AgCuB2Se4 in I-4, (001) biaxial strain, ε = +0.5% | ωB97X | calculated VBM–CBM gap 7.01 eV
NiCa3N2O in P4/mmm | r²SCAN (remark: not the ground state) | volume per atom 14.9 Å3/atom
CrFe5Pd2 in I4/mmm | PET-OMat-S (machine-learned potential) | bulk modulus B0 135 GPa
C10H2I2O2S2 in P21/c, under an applied pressure of 3 GPa | r²SCAN+D4 | volume per atom 13.9 Å3/atom; vs measured: C10H2I2O2S2 (P21/c) at ambient pressure: volume 16.37 Å³/atom (93 K, diffraction)
Cu3Rh2 in R-3m | HSE06 | bulk modulus B0 179 GPa
PtFeHf2Sb2 in I-42d, (001) biaxial strain, ε = +1.2% | HSE06 | volume per atom 20.0 Å3/atom
Fe2P2O7 in C2/m, +1% uniaxial strain along [010] | GGA-PBEsol (remark: doubtful: the gap is so narrow that the bands may be inverted) | hole effective mass (harmonic mean over directions) 5.194 m_0
BiSnAu in I4mm | r²SCAN+rVV10 | lattice parameter a 3.400 Å | length of lattice vector c 12.90 Å | ρ 11.69 g/cm3 | mean NN distance 3.000 Å | smallest separation between any gold atom and another atom 2.928 Å
PbHg2Zn2Se5 in R3m | HSE06 | calculated minimum direct band gap 0.676 eV
Ag2Cu3Ni4 in Imm2 | r²SCAN (remark: doubtful: it includes the strain energy of another functional's geometry) | E_f 0.19 eV atom⁻¹
KNaCdSnS4 in I-4 | DD-RSH-CAM | calculated minimum direct band gap 3.791 eV
Ruddlesden-Popper SnBa2O4, under uniaxial strain of +1% in the [110] direction | HSE06+BSE | optical reflectance for 589 nm light 13.11 % | n at 589 nm 2.135
Nb3W2 in I4/mmm | PET-MAD-S 1.6 (machine-learned potential) | lowest optical-branch frequency at the BZ center (negative for an imaginary mode) 79.63 cm^-1
NiCs2BrCl5 in I4mm | WC (remark: doubtful: it includes the strain energy of another functional's geometry) | E_f -1.23 eV atom⁻¹
K2NiF4-type Ca2GeO4 in I4/mmm, (100) biaxial strain, ε = +1.5% | GGA-PBEsol | strong-absorption onset (α = 10 μm⁻¹) 4.498 eV | optical reflectance for 589 nm light 12.44 % | n at 589 nm 2.090 | extinction coefficient k at 589 nm 0.000 | n at 193 nm 2.402 | extinction coefficient k at 193 nm 0.990
Ba4SnGeBi4 in Cm, (010) biaxial strain, ε = +1.2% | GGA-PBEsol | volume per atom 37.4 Å3/atom